1. lithium nitride hydride (Li4NH), (001) slab, thickness ≈ 10 Å: DFT (r2SCAN) ionization energy 2.4 eV
2. orthorhombic Al2PAs (Pmn21): GFN1-xTB (tight binding) shear modulus (Hill average) 33.44 GPa, Young's modulus (Hill average) 86.34 GPa, highest zone-centre vibration of the computed cell 405.8 cm⁻¹
3. tetragonal ThSiS (I4/mmm): DFT-LDA (remark: doubtful) density of states within about 0.4 eV of the Fermi level 0.209 states/eV per atom
4. scheelite-type CaMoO4 (I41/a): MACE-MPA-0 (machine-learned potential) volume 14 Å³ per atom; vs experimental value: volume 12.98 Å³/atom (diffraction)
5. hcp cadmium metal (P63/mmc): DFT (PBE) density of states within about 0.4 eV of the Fermi level 0.279 states/eV per atom
6. (10-10) rhombohedral NiRu surface (R-3m), 3.7 Å thick: DFT (PBEsol) surface energy 3.0 J/m²
7. orthorhombic Cd2BeTe3 (Imm2): DFT (PBEsol) volume 30 Å³ per atom
8. TaWCo4 (P-6m2): PET-OMat-S (machine-learned potential) bulk modulus 224 GPa